In4AlPAs4 (Cm), V_{As}^0 center (site 2 of 4), 30-atom cell, from the pure elements by PET-OMat-S+D3(BJ) (machine-learned potential) -> E_form 2.22 eV
InAl3O6 (R3), V_{In}^0 center, 40-atom cell by PBEsol -> mean outward NN displacement Δr around the defect 0.082 angstrom, max. displacement of host atoms 0.244 angstrom
TiS (P-6m2) by LDA -> volume 14.0 Å³ per atom [observed: TiS (R-3m): volume 14.86 Å³/atom (diffraction)]
SnCuO2 (P4mm) by rev-vdW-DF2+U (remark: doubtful) -> electronic density of states near the Fermi level (within about 0.2 eV) 0.419 states/eV per atom
CdZnSe2 (P3m1) by HSE06@PBE -> calculated direct gap Eg,dir 1.559 eV [observed: CdZnSe2 (alloy, F-43m): band gap 2.1 eV (experimental value quoted from Adachi's 2009 compilation)]
CdBiS2Br (C2/m) by r2SCAN -> calculated direct gap Eg,dir 2.145 eV
Cs2IBr (P4/mmm) by MS2 -> E_mix (ref. CsBr and CsI, both Pm-3m) 16.47 meV/atom
FeCl2 (R-3m), two-dimensional structure, 1 layer by LDA -> work function φ 5.68 eV
Y2Sc3N5 (Immm), (010)-oriented surface, 7.0 Å film by r2SCAN -> IP 3.42 eV
YPtSb (F-43m), (110)-oriented surface, 11.5 Å film by PET-OMAD-S (machine-learned potential) -> surface energy 1.28 J m⁻²
C54 TiSi2 (Fddd), Sn substituting for Si, under +2.4% of biaxial strain in the (001) plane, 1 in 24 by PBE -> substitution energy E_sub 1.08 eV
PdInSn (P3m1), neutral Sn vacancy, 27-atom cell, from the pure elements by PET-OMat-S (machine-learned potential) -> E_form 0.56 eV
RhPtCo3Al10 (Pm), V_{Co}^0 center (next to 8 Al, 1 Co and 1 Rh), 30-atom cell by r2SCAN -> electronic density of states near the Fermi level (within about 0.4 eV) 0.382 states/eV per atom
CaZn2Sb2 (P-3m1), (11-20)-oriented surface, 4.4 Å film by PBEsol -> average nearest-neighbor distance 2.724 angstrom, distance between the top and bottom atomic planes of the slab 2.788 angstrom, minimum interatomic distance 2.628 angstrom
Y2HfO5 (Cmcm), (001) surface, 16.3 Å film by PBEsol -> electron affinity (EA) 1.23 eV
ScPdSb (Imm2), V_{Pd}^0 center, under +0.75% of biaxial strain in the (110) plane (on the ordered crystal's own axes), 24-atom cell, from the pure elements by PET-OMat-S (machine-learned potential) -> E_form 1.59 eV
Ta2W2Mo (Cm), (010)-oriented surface, 6.7 Å film by WC -> calculated band gap 0.00 eV
Cu2AgTaS2Te2 (P2) by PBE -> volume 26.2 Å³ per atom
Mg2Zn2S3Se (P3m1), (11-20)-oriented surface, 5.9 Å film by r2SCAN -> electron affinity (EA) 2.97 eV
γ-GaSe (R3m), two-dimensional structure, 1 layer by PBE -> calculated direct gap Eg,dir 2.113 eV [observed: GaSe (R3m): band gap 2.3 eV (film, doped, 3 layers, 77 K, Scanning tunnelling spectroscopy)]
KCu4Se3 (P4/mmm), N_{i}^0 center, 32-atom cell, from the pure elements by r2SCAN -> E_form 2.11 eV
MgLa2TiO6 (P2_1/c), (010)-oriented surface, 8.4 Å film by revPBE -> IP 5.58 eV
BaSrSn2O4 (P2_1) by LDA (remark: doubtful: it includes the strain energy of another functional's geometry) -> E_mix (ref. BaSnO2 and SrSnO2, both P21/c) 16.72 meV/atom
orthorhombic MgGeN2 (Pna2_1), (100)-oriented surface, 5.5 Å film by HSE06@PBE -> IP 5.80 eV
InGaAl2P4 (R3m), (11-20)-oriented surface, 3.9 Å film by PBE -> electron affinity (EA) 3.88 eV
TaGeSi (P3_212), (0001)-oriented surface, 11.1 Å film by optB88-vdW -> electronic density of states near the Fermi level (within about 0.2 eV) 0.685 states/eV per atom
sudovikovite (PtSe2), under +1.5% of biaxial strain in the (0001) plane by LDA -> electronic density of states near the Fermi level (within about 0.4 eV) 0.280 states/eV per atom
alpha-LiAlO2 (R-3m), (11-20) surface, 7.0 Å film by PBE -> calculated direct gap Eg,dir 3.252 eV
NbTaMo2 (Fm-3m) by PET-OMAD-S (machine-learned potential) -> volume 16.3 Å³ per atom
Ti3CN2 (P-3m1), V_{Ti}^0 center (next to 6 N), 24-atom cell by r²SCAN+D3(BJ) -> electronic density of states near the Fermi level (within about 0.4 eV) 0.231 states/eV per atom
MnB2 (P6/mmm), Fe_{Mn} center, 1 in 8 by PBEsol -> electronic density of states near the Fermi level (within about 0.4 eV) 0.334 states/eV per atom, spin polarization P close to the Fermi level 15.93 %, net spin magnetisation per cell 0.768 μB, largest on-site spin moment 2.202 μB
FeCo2Ni3 (P4mm), (110)-oriented surface, 3.5 Å film by AM05 -> work function φ 4.48 eV